Relaxed structures from a DFT study of La on Zr's site in ZrSiO4 (I41/amd)

They can include metastable forms and reference structures, such as a clean host or a free molecule. Learned potentials proposed many of the starting structures, and made any amorphous part.

A periodic cell (LaO168Si42Zr41, charge -1), relaxed in r2SCAN with forces of up to 0.12 eV/Å left:
252
Lattice="-13.2452 0 5.988 -6.6226 -13.2452 0 3.3113 3.3113 14.9701" pbc="T T T"
O -4.333 -8.281 0.366
Si -3.312 -4.968 0.749
O -6.623 -10.571 1.135
O -6.623 -12.953 1.215
O -9.923 -12.813 1.816
O -3.301 -6.177 1.835
O -3.321 -3.744 1.819
Zr -3.311 -1.655 2.246
Si -6.622 -11.714 2.256
Si -6.624 -4.843 2.254
O -1.228 -1.702 2.681
O -5.395 -1.608 2.681
O -7.912 -8.279 2.85
O -5.319 -8.281 2.85
O -12.026 -11.592 3.318
O -7.839 -11.639 3.332
O -7.842 -4.917 3.331
O -5.406 -4.919 3.33
Zr -9.935 -11.589 3.744
Zr -9.938 -4.967 3.743
Zr -3.314 -4.968 3.744
Si -6.62 -1.628 3.745
Si -6.615 -8.28 3.809
O -9.967 -9.512 4.188
O -9.968 -7.044 4.189
O -3.26 -7.045 4.193
O -9.932 -2.875 4.162
O -3.317 -2.877 4.171
O -3.305 -0.436 4.17
O -13.203 -9.504 4.807
O -13.204 -7.055 4.807
O -6.62 -2.854 4.813
O -0.005 -0.458 4.815
O -6.621 -0.421 4.829
O -6.613 -9.51 4.873
O -6.614 -7.048 4.871
Zr -13.242 -11.582 5.245
Zr -6.621 -11.6 5.246
Si -9.922 -8.278 5.239
Zr -13.244 -4.984 5.237
Zr -6.628 -4.958 5.243
Si -9.933 -1.66 5.239
Si -3.313 -1.656 5.24
O -17.766 -11.603 5.653
O -15.33 -11.584 5.672
O -11.153 -11.6 5.668
O -8.712 -11.587 5.669
O -11.157 -4.956 5.668
O -8.718 -4.966 5.668
O -4.536 -4.967 5.668
O -2.094 -4.957 5.671
O -15.197 -8.281 6.271
O -11.126 -8.281 6.33
O -8.702 -8.279 6.312
O -4.515 -8.279 6.316
O -11.151 -1.677 6.312
O -8.715 -1.657 6.312
O -4.532 -1.653 6.314
O -2.095 -1.66 6.315
Si -16.556 -11.592 6.738
Si -9.933 -11.589 6.737
Zr -13.196 -8.287 6.747
Si -9.938 -4.966 6.738
Si -3.317 -4.965 6.737
Zr -13.247 -1.708 6.729
Zr -6.626 -1.648 6.734
Zr -6.612 -8.28 6.753
O -13.226 -10.376 7.167
O -6.62 -10.377 7.18
O -13.231 -6.203 7.167
O -6.633 -6.182 7.175
O -13.251 -3.777 7.159
O -6.635 -3.742 7.156
O -6.623 0.433 7.168
O 0 0.43 7.161
O -16.544 -10.383 7.825
O -9.929 -10.372 7.812
O -9.934 -6.186 7.81
O -3.317 -6.187 7.807
O -9.933 -3.75 7.814
O -3.322 -3.744 7.806
O -9.939 0.427 7.804
O -3.309 0.437 7.807
Si -13.241 -11.594 8.239
Zr -16.53 -8.281 8.246
Zr -9.921 -8.278 8.234
Zr -3.304 -8.283 8.234
Si -13.248 -4.987 8.237
Si -6.636 -4.958 8.232
Zr -9.94 -1.658 8.234
Zr -3.314 -1.652 8.236
Si 0.002 1.646 8.239
O -14.443 -8.286 8.662
O -12.004 -8.285 8.679
O -7.837 -8.278 8.661
O -5.397 -8.283 8.662
O -12.021 -1.702 8.671
O -7.847 -1.659 8.656
O -5.407 -1.653 8.656
O -1.222 -1.654 8.656
O -18.648 -11.642 9.32
O -14.46 -11.594 9.31
O -12.022 -11.592 9.31
O -14.465 -4.973 9.309
O -12.029 -4.976 9.306
O -7.851 -4.959 9.31
O -5.414 -4.956 9.292
O -1.218 1.642 9.309
O 1.222 1.647 9.309
Zr -16.553 -11.591 9.733
Zr -9.932 -11.587 9.729
Si -13.233 -8.285 9.738
Si -6.618 -8.282 9.732
Zr -9.943 -4.965 9.733
Zr -3.322 -4.966 9.717
Si -13.248 -1.681 9.732
Si -6.628 -1.652 9.728
Si -0.002 -1.654 9.728
O -3.313 -0.428 10.141
O -16.504 -9.514 10.182
O -9.92 -9.496 10.156
O -9.925 -7.057 10.154
O -3.314 -7.069 10.152
O -9.932 -2.877 10.159
O -3.316 -2.864 10.153
O -9.931 -0.439 10.152
O -13.239 -9.503 10.811
O -6.63 -9.505 10.798
O -13.242 -7.064 10.808
O -6.619 -7.06 10.797
O -13.249 -2.891 10.814
O -6.626 -2.871 10.799
O -6.633 -0.432 10.798
O 0.009 -0.434 10.798
Si -16.538 -8.279 11.232
Si -9.928 -8.276 11.226
Si -3.311 -8.292 11.223
Zr -13.253 -4.974 11.226
Zr -6.636 -4.963 11.221
Si -9.935 -1.654 11.227
Si -3.313 -1.641 11.224
Zr -6.622 1.652 11.23
Zr 0.002 1.651 11.229
O -11.171 -4.967 11.639
O -4.548 -4.967 11.597
O -2.09 -4.967 11.596
O -4.53 1.665 11.649
O -2.091 1.663 11.648
O 2.094 1.652 11.648
O -17.773 -11.594 11.656
O -15.332 -11.603 11.657
O -8.737 -4.964 11.653
O -15.326 -8.278 12.317
O -11.152 -8.278 12.293
O -8.712 -8.272 12.3
O -4.544 -8.329 12.275
O -8.718 -1.651 12.302
O -11.158 -1.648 12.295
O -4.546 -1.605 12.277
O -2.08 -1.606 12.277
Zr -13.238 -8.282 12.728
Zr -6.621 -8.28 12.723
Si -9.962 -4.962 12.72
Si -3.318 -4.967 12.661
Zr -13.246 -1.662 12.722
Zr -6.623 -1.652 12.722
Zr -0.003 -1.655 12.722
Si -9.931 1.65 12.725
Si -3.31 1.67 12.72
O -6.626 -10.373 13.146
O -13.25 -6.189 13.146
O -6.67 -6.185 13.133
O -13.249 -3.749 13.147
O -6.669 -3.746 13.133
O -6.626 0.44 13.149
O 0.003 0.438 13.145
O -13.246 -10.369 13.15
O -3.315 -6.267 13.618
O -3.316 -3.669 13.619
O -16.553 -10.374 13.794
O -9.933 -10.346 13.783
O -9.982 -6.186 13.784
O -9.984 -3.737 13.782
O -9.935 0.433 13.799
O -3.31 0.459 13.796
Zr -9.934 -8.258 14.219
Zr -3.311 -8.304 14.211
Si -13.262 -4.969 14.215
Si -6.741 -4.966 14.208
Zr -9.938 -1.658 14.221
Zr -3.313 -1.63 14.209
Si -6.623 1.658 14.223
Si 0 1.655 14.22
O -12.026 -8.277 14.643
O -5.414 -8.291 14.631
O -12.031 -1.654 14.642
O -5.415 -1.642 14.631
O -1.21 -1.642 14.633
O -14.461 -8.282 14.65
O -7.847 -8.269 14.651
O -7.85 -1.66 14.651
O -7.981 -4.963 15.245
O -14.482 -4.969 15.274
O -12.055 -4.967 15.298
O -5.597 -4.967 15.328
O 1.218 1.638 15.292
O -7.843 1.656 15.293
O -5.404 1.672 15.292
O -1.218 1.673 15.292
Si -13.241 -8.28 15.72
Si -6.622 -8.278 15.719
Zr -9.979 -4.958 15.726
La -3.307 -4.971 15.719
Si -6.624 -1.653 15.717
Zr -9.931 1.651 15.716
Zr -3.31 1.709 15.711
O -16.554 -9.506 16.129
O -9.936 -9.468 16.139
O -9.949 -7.045 16.146
O -9.952 -2.867 16.142
O -3.313 -2.676 16.104
O -9.938 -0.434 16.143
O -3.312 -0.293 16.184
O -13.233 -9.499 16.79
O -13.247 -7.059 16.788
O -6.631 -7.068 16.802
O -13.252 -2.874 16.786
O -6.631 -2.863 16.802
O -6.616 -0.428 16.784
Si -9.936 -8.26 17.221
Zr -13.252 -4.967 17.212
Zr -6.637 -4.966 17.223
Si -9.938 -1.652 17.216
Zr -6.615 1.658 17.216
O -8.717 -4.964 17.628
O -8.711 1.65 17.635
O -11.153 -4.964 17.655
O -4.534 1.703 17.652
O -15.324 -8.326 18.265
O -11.153 -8.272 18.295
O -11.156 -1.657 18.29
O -8.716 -1.648 18.284
Zr -13.246 -8.281 18.714
Si -9.918 -4.968 18.713
Si -9.931 1.643 18.707
O -13.206 -6.187 19.126
O -13.207 -3.748 19.127
O -6.624 2.873 19.14
O -9.933 0.416 19.771
O -9.932 2.853 19.783
Si -13.126 -4.968 20.201
O -12.021 -1.665 20.64

A periodic cell (LaO64Si16Zr15, charge +1), relaxed in HSE06 with forces of up to 0.17 eV/Å left:
96
Lattice="6.6226 -6.6226 5.988 6.6226 6.6226 5.988 -6.6226 -6.6226 5.988" pbc="T T T"
O -1.2 -1.701 2.667
O 1.242 -1.626 2.667
Zr 3.24 1.637 3.608
Si 0.023 -1.649 3.736
O 3.277 -2.875 4.135
O 3.348 -0.427 4.137
O 0.059 -2.892 4.779
O 0.012 -0.417 4.792
Si 3.24 -1.652 5.213
Zr -0.032 -4.962 5.269
O 2.065 -4.975 5.623
O 4.492 -4.976 5.617
O 2.362 1.626 5.598
O -4.567 -4.964 5.656
O -2.125 -4.974 5.67
O 4.915 1.386 6.216
O 2.007 -1.645 6.257
O 4.365 -1.641 6.356
Si -3.349 -4.97 6.714
Si 3.285 -4.974 6.701
La 6.646 -1.651 6.738
Zr 0.02 -1.647 6.726
Zr 6.644 5.007 6.726
Si 3.303 1.588 6.877
O 6.58 -3.901 7.112
O -0.049 -3.744 7.141
O 5.885 0.741 7.063
O 6.756 2.951 7.134
O 6.6 -6.262 7.192
O -0.04 -6.166 7.181
O -3.346 -6.186 7.784
O 3.312 -6.188 7.781
O -3.348 -3.759 7.794
O 3.304 -3.772 7.794
O 3.298 2.856 7.837
O 3.216 0.402 7.923
Zr -3.301 -8.31 8.213
Zr 3.327 -8.279 8.217
Si 6.595 -5.038 8.234
Si -0.044 -4.941 8.226
Zr 3.308 -1.696 8.255
Si 6.501 1.887 8.284
O -1.211 -8.26 8.609
O 1.238 -8.25 8.599
O -1.203 -1.625 8.641
O 1.227 -1.654 8.65
O 5.353 -1.644 8.83
O 7.922 -1.639 8.828
O 7.764 1.511 9.187
O 5.404 -4.98 9.327
O 7.815 -4.975 9.313
O 1.227 -4.891 9.252
O -1.235 -4.913 9.353
O 5.336 1.822 9.367
Si 0.017 -8.244 9.671
Zr 3.354 -4.982 9.683
Si 0.008 -1.616 9.71
Zr 9.918 1.632 9.708
Si 6.637 -1.654 9.807
Zr 3.24 1.649 9.797
O 3.298 -9.486 10.146
O 3.369 -7.052 10.116
O 3.273 -2.915 10.167
O 10.038 -2.94 10.17
O 3.287 -0.45 10.196
O 9.985 -0.466 10.155
O -0.002 -9.528 10.648
O 0.047 -6.946 10.649
O 0.007 -2.852 10.767
O 0.002 -0.42 10.798
O 6.654 -2.896 10.854
O 6.607 -0.428 10.875
Zr 0.165 -4.876 11.079
Zr -0.045 -11.573 11.199
Si 3.412 -8.265 11.203
Si 3.316 -1.685 11.233
Si 9.964 -1.695 11.219
Zr 6.62 -4.972 11.254
O 4.549 -4.967 11.644
O 2.108 -5.056 11.661
O 4.649 -8.294 12.24
O 2.288 -8.211 12.345
O 2.101 -1.681 12.308
O 4.532 -1.702 12.302
O 8.739 -1.679 12.28
O 11.17 -1.702 12.311
Si 3.345 -4.989 12.726
Zr 6.635 -1.653 12.731
O 6.668 -6.162 13.118
O 6.666 -3.761 13.138
O 3.354 -6.192 13.807
O 3.292 -3.774 13.791
Zr 3.349 -8.271 14.226
Si 6.615 -4.966 14.219
O 5.375 -4.99 15.262
O 7.813 -4.984 15.305

A periodic cell (LaO64Si16Zr15, charge -1), relaxed in HSE06 with forces of up to 0.16 eV/Å left:
96
Lattice="6.6226 -6.6226 5.988 6.6226 6.6226 5.988 -6.6226 -6.6226 5.988" pbc="T T T"
O -1.225 -1.657 2.681
O 1.225 -1.656 2.682
Si 0 -1.657 3.742
Zr 3.315 1.657 3.743
O 3.283 -2.872 4.147
O 3.284 -0.442 4.147
O 0.001 -2.883 4.803
O 0.001 -0.432 4.803
Si 3.211 -1.657 5.222
Zr 0.001 -4.959 5.251
O -4.523 -4.967 5.653
O -2.096 -4.962 5.667
O 2.097 -4.962 5.666
O 4.524 -4.966 5.652
O 2.096 1.649 5.666
O 4.524 1.654 5.653
O 1.986 -1.657 6.275
O 4.341 -1.657 6.351
Si -3.315 -4.964 6.736
Si 3.316 -4.964 6.736
Zr -0.001 -1.653 6.742
La 6.624 -1.658 6.736
Si 3.315 1.65 6.736
Zr 6.623 4.967 6.731
O 6.625 -3.939 7.121
O 0.001 -3.754 7.15
O 6.623 0.629 7.12
O 6.622 -6.291 7.196
O 0.001 -6.176 7.174
O 6.623 2.979 7.199
O -3.316 -6.183 7.806
O 3.317 -6.183 7.806
O -3.312 -3.756 7.82
O 3.312 -3.756 7.82
O 3.313 0.442 7.819
O 3.317 2.869 7.805
Zr -3.323 -8.281 8.214
Zr 3.323 -8.28 8.218
Si 0.001 -4.957 8.239
Zr 3.302 -1.657 8.242
Si 6.624 -5.069 8.251
Si 6.623 1.756 8.253
O -1.23 -8.278 8.597
O 1.23 -8.279 8.596
O -1.216 -1.658 8.659
O 1.217 -1.658 8.66
O 5.333 -1.657 8.837
O 7.913 -1.656 8.838
O 5.408 -4.995 9.324
O 7.839 -4.997 9.325
O -1.228 -4.927 9.294
O 1.229 -4.926 9.294
O 5.405 1.682 9.324
O 7.84 1.683 9.324
Si 0 -8.279 9.656
Zr 3.312 -4.965 9.733
Si 0 -1.657 9.729
Zr 3.307 1.653 9.73
Zr 9.937 1.652 9.728
Si 6.623 -1.657 9.803
O 3.34 -9.495 10.136
O 3.338 -7.063 10.135
O 3.271 -2.883 10.164
O 9.974 -2.884 10.164
O 3.272 -0.43 10.165
O 9.975 -0.43 10.165
O -0.001 -9.568 10.622
O 0 -6.989 10.622
O 0 -2.872 10.8
O 0 -0.441 10.8
O 6.623 -2.887 10.862
O 6.623 -0.427 10.863
Zr 0.002 -11.6 11.215
Si 3.413 -8.279 11.209
Zr 0 -4.958 11.214
Zr 6.621 -4.98 11.245
Si 3.301 -1.657 11.222
Si 9.945 -1.657 11.222
O 2.098 -4.968 11.64
O 4.527 -4.974 11.654
O 2.283 -8.281 12.339
O 4.637 -8.28 12.262
O 2.095 -1.656 12.308
O 4.522 -1.656 12.285
O 8.725 -1.656 12.286
O 11.149 -1.657 12.309
Si 3.308 -4.972 12.723
Zr 6.622 -1.658 12.722
O 6.624 -6.183 13.139
O 6.623 -3.757 13.163
O 3.309 -6.18 13.806
O 3.305 -3.753 13.793
Zr 3.321 -8.277 14.23
Si 6.623 -4.979 14.226
O 5.395 -5.008 15.283
O 7.85 -5.008 15.283

A periodic cell (LaO64Si16Zr15, net moment 1 μB), relaxed in HSE06 with forces of up to 0.19 eV/Å left:
96
Lattice="6.6226 -6.6226 5.988 6.6226 6.6226 5.988 -6.6226 -6.6226 5.988" pbc="T T T"
O -1.21 -1.655 2.683
O 1.226 -1.651 2.681
Zr 3.292 1.659 3.743
Si 0.009 -1.66 3.753
O 3.283 -2.875 4.146
O 3.295 -0.442 4.149
O 0.009 -2.889 4.812
O 0.005 -0.434 4.812
Zr -0.006 -4.966 5.241
Si 3.221 -1.66 5.22
O -4.533 -4.964 5.653
O -2.099 -4.953 5.668
O 2.085 -4.984 5.663
O 4.517 -4.952 5.664
O 2.092 1.647 5.667
O 4.521 1.648 5.662
O 2.002 -1.664 6.281
O 4.364 -1.653 6.342
Si -3.322 -4.963 6.736
Si 3.299 -4.973 6.738
Zr 0.009 -1.656 6.748
Si 3.307 1.647 6.742
Zr 6.633 4.993 6.746
La 6.643 -1.643 6.757
O 6.616 -3.912 7.122
O 6.602 0.634 7.1
O 6.617 -6.264 7.194
O -0.048 -6.2 7.162
O 0.03 -3.767 7.188
O 6.616 2.981 7.19
O -3.318 -6.183 7.806
O 3.322 -6.19 7.812
O -3.322 -3.755 7.82
O 3.258 -3.774 7.838
O 3.301 0.439 7.824
O 3.317 2.867 7.806
Zr -3.327 -8.28 8.215
Zr 3.351 -8.288 8.209
Si -0.066 -4.996 8.228
Zr 3.303 -1.654 8.243
Si 6.621 -5.046 8.253
Si 6.614 1.755 8.252
O -1.225 -8.276 8.59
O 1.248 -8.302 8.566
O -1.21 -1.651 8.661
O 1.222 -1.637 8.661
O 5.335 -1.675 8.823
O 7.916 -1.658 8.827
O 1.17 -5.08 9.328
O 5.405 -4.989 9.325
O 7.832 -4.99 9.326
O -1.248 -4.917 9.319
O 5.401 1.681 9.321
O 7.834 1.676 9.313
Si 0.024 -8.323 9.596
Zr 3.351 -4.981 9.743
Si 0.006 -1.627 9.723
Zr 3.305 1.65 9.733
Zr 9.931 1.651 9.727
Si 6.625 -1.665 9.791
O 3.341 -9.497 10.131
O 3.353 -7.067 10.136
O 3.251 -2.895 10.162
O 9.983 -2.884 10.163
O 3.277 -0.436 10.163
O 9.988 -0.429 10.16
O 0.137 -6.941 10.521
O -0.009 -9.523 10.641
O 0.027 -2.853 10.79
O -0.003 -0.427 10.809
O 6.619 -0.434 10.847
O 6.625 -2.893 10.852
Zr -0.01 -11.605 11.221
Si 3.421 -8.286 11.209
Si 3.297 -1.664 11.22
Si 9.954 -1.655 11.218
Zr 6.625 -4.985 11.25
Zr -0.027 -4.857 11.265
O 2.089 -4.96 11.637
O 4.522 -4.977 11.652
O 2.282 -8.272 12.333
O 4.642 -8.296 12.267
O 2.091 -1.651 12.308
O 4.519 -1.673 12.282
O 8.732 -1.652 12.277
O 11.164 -1.661 12.305
Si 3.299 -4.97 12.724
Zr 6.622 -1.671 12.684
O 6.622 -6.184 13.146
O 6.616 -3.76 13.16
O 3.309 -6.18 13.804
O 3.301 -3.751 13.793
Zr 3.331 -8.279 14.231
Si 6.617 -4.976 14.229
O 5.395 -4.992 15.295
O 7.839 -4.985 15.295

A periodic cell (LaO64Si16Zr15, charge +1), relaxed in DD-RSH-CAM with forces of up to 0.19 eV/Å left:
96
Lattice="6.6226 -6.6226 5.988 6.6226 6.6226 5.988 -6.6226 -6.6226 5.988" pbc="T T T"
O -1.196 -1.692 2.67
O 1.231 -1.63 2.672
Zr 3.23 1.639 3.593
Si 0.019 -1.648 3.738
O 3.277 -2.87 4.137
O 3.34 -0.434 4.133
O 0.047 -2.881 4.783
O 0.008 -0.421 4.791
Si 3.229 -1.65 5.209
Zr -0.034 -4.962 5.269
O 2.072 -4.972 5.624
O 4.486 -4.975 5.618
O 2.416 1.623 5.6
O -4.557 -4.963 5.651
O -2.134 -4.972 5.669
O 4.937 1.379 6.234
O 2.003 -1.644 6.251
O 4.342 -1.63 6.356
Si -3.35 -4.968 6.714
Si 3.286 -4.974 6.7
La 6.636 -1.667 6.744
Zr 0.016 -1.65 6.723
Zr 6.643 5.003 6.729
Si 3.333 1.586 6.888
O 6.585 -3.921 7.108
O -0.048 -3.752 7.141
O 5.908 0.752 7.07
O 6.744 2.955 7.145
O 6.604 -6.265 7.197
O -0.04 -6.158 7.177
O -3.35 -6.179 7.779
O 3.312 -6.179 7.78
O -3.35 -3.762 7.789
O 3.304 -3.78 7.794
O 3.314 2.85 7.843
O 3.23 0.406 7.93
Zr -3.305 -8.306 8.219
Zr 3.326 -8.278 8.215
Si 6.598 -5.045 8.234
Si -0.046 -4.943 8.222
Zr 3.305 -1.694 8.265
Si 6.501 1.892 8.288
O -1.203 -8.258 8.604
O 1.229 -8.254 8.596
O 1.217 -1.653 8.648
O -1.197 -1.628 8.642
O 5.355 -1.648 8.834
O 7.91 -1.635 8.828
O 1.217 -4.896 9.249
O 7.758 1.533 9.197
O 5.407 -4.983 9.321
O 7.806 -4.979 9.318
O -1.228 -4.915 9.351
O 5.345 1.815 9.369
Si 0.016 -8.246 9.666
Zr 3.356 -4.984 9.681
Si 0.007 -1.619 9.709
Zr 9.926 1.633 9.709
Si 6.633 -1.654 9.807
Zr 3.247 1.651 9.796
O 3.301 -9.474 10.148
O 3.364 -7.058 10.117
O 3.271 -2.91 10.167
O 10.03 -2.928 10.164
O 3.281 -0.458 10.198
O 9.981 -0.469 10.156
O -0.004 -9.523 10.642
O 0.047 -6.955 10.646
O 0.011 -2.85 10.762
O 0.001 -0.432 10.799
O 6.65 -2.887 10.856
O 6.607 -0.436 10.874
Zr 0.175 -4.876 11.073
Zr -0.044 -11.578 11.191
Si 3.414 -8.261 11.206
Zr 6.603 -4.968 11.246
Si 3.311 -1.687 11.232
Si 9.963 -1.694 11.216
O 4.539 -4.97 11.645
O 2.114 -5.046 11.663
O 4.643 -8.284 12.242
O 2.296 -8.211 12.346
O 2.108 -1.685 12.311
O 4.519 -1.7 12.302
O 8.749 -1.68 12.281
O 11.162 -1.703 12.306
Si 3.342 -4.987 12.728
Zr 6.635 -1.652 12.727
O 6.667 -6.153 13.112
O 6.664 -3.773 13.135
O 3.345 -6.183 13.807
O 3.299 -3.779 13.791
Zr 3.346 -8.269 14.232
Si 6.619 -4.969 14.218
O 5.386 -4.994 15.259
O 7.811 -4.986 15.301

A periodic cell (LaO64Si16Zr15, charge -1), relaxed in DD-RSH-CAM with forces of up to 0.11 eV/Å left:
96
Lattice="6.6226 -6.6226 5.988 6.6226 6.6226 5.988 -6.6226 -6.6226 5.988" pbc="T T T"
O -1.218 -1.656 2.683
O 1.218 -1.656 2.682
Si 0 -1.656 3.742
Zr 3.314 1.657 3.742
O 3.28 -2.866 4.148
O 3.281 -0.447 4.148
O 0 -2.875 4.801
O 0 -0.439 4.802
Si 3.209 -1.656 5.221
Zr 0 -4.957 5.257
O -4.516 -4.967 5.652
O -2.104 -4.963 5.666
O 2.104 -4.963 5.666
O 4.516 -4.967 5.653
O 2.104 1.649 5.667
O 4.516 1.654 5.652
O 1.988 -1.656 6.268
O 4.328 -1.657 6.353
Si -3.314 -4.964 6.735
Si 3.315 -4.964 6.736
Zr 0.001 -1.657 6.743
La 6.622 -1.655 6.736
Si 3.316 1.651 6.736
Zr 6.622 4.966 6.729
O 6.624 -3.951 7.118
O 6.623 0.638 7.118
O 6.622 -6.291 7.204
O 0 -6.17 7.174
O 0 -3.759 7.15
O 6.623 2.98 7.205
O -3.316 -6.175 7.805
O 3.317 -6.176 7.805
O -3.312 -3.763 7.819
O 3.312 -3.763 7.819
O 3.312 0.45 7.819
O 3.317 2.862 7.806
Zr -3.322 -8.279 8.218
Zr 3.322 -8.279 8.215
Si 0 -4.957 8.236
Zr 3.299 -1.657 8.246
Si 6.623 1.757 8.25
Si 6.623 -5.07 8.251
O -1.219 -8.28 8.596
O 1.22 -8.28 8.596
O -1.21 -1.657 8.662
O 1.211 -1.657 8.662
O 5.339 -1.657 8.837
O 7.906 -1.656 8.837
O 5.414 -4.998 9.323
O 7.832 -4.999 9.323
O -1.218 -4.929 9.295
O 1.219 -4.929 9.295
O 5.415 1.686 9.323
O 7.831 1.685 9.323
Si 0 -8.279 9.658
Zr 3.309 -4.966 9.728
Si 0 -1.657 9.73
Zr 3.31 1.652 9.729
Zr 9.936 1.653 9.731
Si 6.623 -1.657 9.801
O 3.343 -9.488 10.136
O 3.342 -7.071 10.136
O 3.273 -2.876 10.165
O 9.973 -2.876 10.165
O 3.273 -0.437 10.165
O 9.973 -0.437 10.165
O 0 -9.562 10.623
O 0.001 -6.996 10.622
O 0 -2.867 10.798
O 0 -0.446 10.797
O 6.623 -2.876 10.864
O 6.622 -0.438 10.864
Zr 0 -11.603 11.214
Si 3.414 -8.279 11.209
Zr 0 -4.956 11.214
Zr 6.624 -4.979 11.242
Si 3.301 -1.656 11.223
Si 9.945 -1.656 11.223
O 2.107 -4.968 11.64
O 4.519 -4.974 11.654
O 2.295 -8.28 12.342
O 4.636 -8.279 12.256
O 2.104 -1.656 12.309
O 4.513 -1.657 12.286
O 8.732 -1.657 12.285
O 11.143 -1.657 12.309
Si 3.308 -4.972 12.724
Zr 6.623 -1.656 12.725
O 6.623 -6.176 13.139
O 6.623 -3.767 13.161
O 3.311 -6.173 13.807
O 3.306 -3.761 13.793
Zr 3.324 -8.28 14.235
Si 6.623 -4.978 14.225
O 5.404 -5.006 15.282
O 7.842 -5.006 15.283

A periodic cell (LaO64Si16Zr15, net moment 1 μB), relaxed in DD-RSH-CAM with forces of up to 0.14 eV/Å left:
96
Lattice="6.6226 -6.6226 5.988 6.6226 6.6226 5.988 -6.6226 -6.6226 5.988" pbc="T T T"
O -1.21 -1.658 2.685
O 1.214 -1.656 2.682
Zr 3.303 1.662 3.74
Si 0.004 -1.661 3.751
O 3.278 -2.865 4.146
O 3.3 -0.448 4.141
O 0.007 -2.882 4.806
O 0.005 -0.443 4.808
Zr -0.001 -4.959 5.25
Si 3.218 -1.655 5.217
O -4.521 -4.967 5.656
O -2.103 -4.956 5.665
O 2.097 -4.972 5.661
O 4.512 -4.967 5.66
O 2.108 1.649 5.664
O 4.524 1.659 5.655
O 2.007 -1.658 6.275
O 4.363 -1.63 6.328
Si -3.315 -4.962 6.736
Si 3.304 -4.967 6.737
Zr 0.009 -1.664 6.74
Si 3.316 1.653 6.736
Zr 6.626 4.994 6.75
La 6.644 -1.671 6.787
O 6.618 -3.95 7.131
O 6.611 0.65 7.07
O 6.617 -6.281 7.208
O -0.023 -6.185 7.184
O 0.023 -3.77 7.169
O 6.62 2.985 7.192
O -3.314 -6.173 7.807
O 3.312 -6.176 7.81
O -3.318 -3.759 7.819
O 3.292 -3.765 7.823
O 3.31 0.452 7.818
O 3.321 2.867 7.803
Zr -3.345 -8.281 8.209
Zr 3.352 -8.28 8.214
Si -0.015 -4.974 8.247
Zr 3.303 -1.649 8.24
Si 6.618 1.748 8.237
Si 6.619 -5.067 8.264
O -1.238 -8.332 8.578
O 1.233 -8.303 8.594
O -1.204 -1.645 8.659
O 1.215 -1.639 8.659
O 5.346 -1.666 8.837
O 7.907 -1.661 8.844
O 1.183 -5.012 9.345
O 5.409 -4.998 9.332
O 7.827 -4.997 9.332
O -1.222 -4.913 9.32
O 5.413 1.68 9.31
O 7.827 1.674 9.305
Si -0.007 -8.441 9.566
Zr 3.318 -4.967 9.735
Si 0.005 -1.62 9.717
Zr 3.311 1.653 9.729
Zr 9.931 1.652 9.727
Si 6.624 -1.66 9.808
O 3.344 -9.486 10.134
O 3.34 -7.071 10.137
O 3.259 -2.876 10.16
O 9.981 -2.872 10.165
O 3.272 -0.438 10.158
O 9.98 -0.438 10.161
O 0.051 -7.01 10.501
O -0.029 -9.564 10.66
O 0.011 -2.821 10.802
O -0.001 -0.431 10.803
O 6.623 -2.881 10.866
O 6.62 -0.437 10.863
Zr -0.007 -11.631 11.23
Si 3.423 -8.281 11.209
Zr -0.007 -4.8 11.249
Si 3.295 -1.655 11.218
Si 9.948 -1.653 11.223
Zr 6.624 -4.988 11.251
O 2.096 -4.956 11.645
O 4.513 -4.975 11.652
O 2.289 -8.263 12.33
O 4.639 -8.289 12.261
O 2.094 -1.65 12.305
O 4.507 -1.658 12.279
O 8.737 -1.652 12.288
O 11.151 -1.654 12.309
Si 3.304 -4.97 12.725
Zr 6.617 -1.658 12.679
O 6.625 -6.18 13.141
O 6.624 -3.766 13.164
O 3.311 -6.172 13.806
O 3.3 -3.757 13.792
Zr 3.335 -8.273 14.235
Si 6.621 -4.983 14.225
O 5.404 -5 15.289
O 7.835 -4.988 15.291
